First-principles data

Fe$_{3}$CoNi$_{2}$ [P4/mmm] | DFT-r2SCAN | net magnetic moment 1.92 μB per atom
MgFeO$_{4}$ [Pnc2], on the lattice of MgRuO4 | optB88-vdW+U | net magnetic moment 0.34 μB per atom
ZrNb2ReS8 [P3m1, No. 156], +1.6% biaxial strain in the (0001) plane, other dimensions held | HISS | net magnetic moment 0.16 μB per atom
FePt$_{2}$In [P4/mmm] | LDA (VWN) (remark: not the ground state) | net magnetic moment 0.82 μB per atom
CuCl$_{3}$ [C2/m], -3.6% uniaxial strain along [001] | PBEsol+SOC | net magnetic moment 0.00 μB per atom
MoVTe4 [P-6m2], -3% uniaxial strain along [1-100] | B3LYP | net magnetic moment 0.17 μB per atom
TiCu2Pd [P4/mmm] | optB86b-vdW | net magnetic moment 0.30 μB per atom
AuMnS$_{2}$ [R$\bar{3}$m], on the lattice of AuCoS2 | DFT-r2SCAN | net magnetic moment 0.50 μB per atom
FeRh$_{2}$In [R$\bar{3}$m] | PBEsol+SOC (remark: not the ground state) | net magnetic moment 0.00 μB per atom
FeGe2 [I4/mcm], -0.8% uniaxial strain along [001] | DFT-PBEsol | net magnetic moment 0.36 μB per atom
Ti$_{2}$PdAg [Fm$\bar{3}$m], on the lattice of Sc2PdAg | DFT (LDA) | net magnetic moment 0.14 μB per atom
cobalt monosulfide (CoS) [P4/nmm] | PBEsol+SOC | net magnetic moment 0.22 μB per atom
La$_{3}$Fe$_{6}$SiGe$_{2}$ [C2/m] | DFT-PBEsol (remark: doubtful: it relaxed to a cell whose proportions differ from the given one's by over 8%) | net magnetic moment 0.62 μB per atom
Ni3V2O8 [P-1] | r2SCAN+rVV10 | net magnetic moment 0.31 μB per atom
L10 CoPt [P4/mmm] | LDA+SOC | net magnetic moment 1.05 μB per atom [measured: net moment = 1.2 μB/atom]
Fe$_{5}$Al$_{2}$ [R$\bar{3}$m] | DFT (LDA) | net magnetic moment 1.35 μB per atom
TiCrNiAl [F$\bar{4}$3m], -2.4% uniaxial strain along [001] | DFT-r2SCAN | net magnetic moment 1.25 μB per atom
PtRhCu$_{2}$ [Cmmm], on the lattice of PtAgCu2 | HISS | net magnetic moment 0.41 μB per atom
EuMg$_{2}$Ag [Cmcm] | DFT-HSE06 | net magnetic moment 1.84 μB per atom
IrAu$_{2}$ [I4/mmm] | DFT-HSE06 | net magnetic moment 0.40 μB per atom
L12 CrPd3 [Pm-3m], +6.75% shear strain between [110] and [001] | HSEsol (remark: not the ground state) | net magnetic moment 0.83 μB per atom
CsRb$_{3}$Co$_{2}$O$_{4}$ [Amm2] | DFT-PBEsol | net magnetic moment 0.60 μB per atom
rhombohedral nickel trifluoride [R$\bar{3}$c] | HSE12s | net magnetic moment 0.25 μB per atom
CrMo2Fe6Si3 [Immm] | DFT-PBEsol | net magnetic moment 0.46 μB per atom
SrCuO$_{2}$ [P4/mmm], on the lattice of CaCuO2 | PBEsol+D4 | net magnetic moment 0.00 μB per atom
V$_{4}$Fe$_{3}$Co$_{3}$Al$_{2}$ [I4/mmm] | AM05 | net magnetic moment 0.33 μB per atom
EuLiSF [P4/nmm] | LDA (VWN) | net magnetic moment 1.75 μB per atom
Co$_{4}$Ni [Immm] | DFT (LDA) | net magnetic moment 1.40 μB per atom
TiCu$_{3}$ [Pm$\bar{3}$m] | DFT-PBEsol | net magnetic moment 0.23 μB per atom
Co2AgAl [Fmmm] | WC | net magnetic moment 0.57 μB per atom
Mn$_{3}$Co$_{5}$RuBi$_{3}$ [Imm2] | DFT-r2SCAN | net magnetic moment 1.43 μB per atom
VZn$_{3}$ [P6$_{3}$/mmc] | AM05 | net magnetic moment 0.15 μB per atom